We ran MACE-MPA-0 (machine-learned potential) on SiGe in P63/mmc and found that its mean atomic volume is 18.4 Å³/atom. When Ta<sub>2</sub>WPtSi<sub>4</sub> in Pm, no. 6 is calculated with PBE, the mean atomic volume is 15.2 Å³/atom. We ran MACE-MPA-0 (machine-learned potential) on NiCoPt<sub>2</sub> in Cmmm, no. 65 ((010) plane strained biaxially by -2%) and found that its mean atomic volume is 13.3 Å³/atom. In the lab, Li2Te (Fm-3m) at ambient pressure shows a volume of 22.93 Å³/atom (diffraction). When antifluorite lithium telluride (0.5 GPa) is calculated with PET-OMat-S (machine-learned potential), the mean atomic volume is 22.5 Å³/atom. When Cd<sub>2</sub>ZnTe<sub>3</sub> in Imm2, no. 44 (uniaxial [001] strain of +1.5%) is calculated with bond-order (force field), the mean atomic volume is 31.8 Å³/atom. When Ta2PbSiGe4 in P-42m (+1% biaxial strain in the (001) plane) is calculated with PET-MAD-S 1.6 (machine-learned potential), the mean atomic volume is 26.2 Å³/atom. We ran LDA on HfTi3Si4 in Pmn21 and found that its mean atomic volume is 14.7 Å³/atom. Experiment gives OsSi (P213) a volume of 13.22 Å³/atom (diffraction). We ran optB88-vdW on FeSi-type osmium monosilicide and found that its mean atomic volume is 14.1 Å³/atom.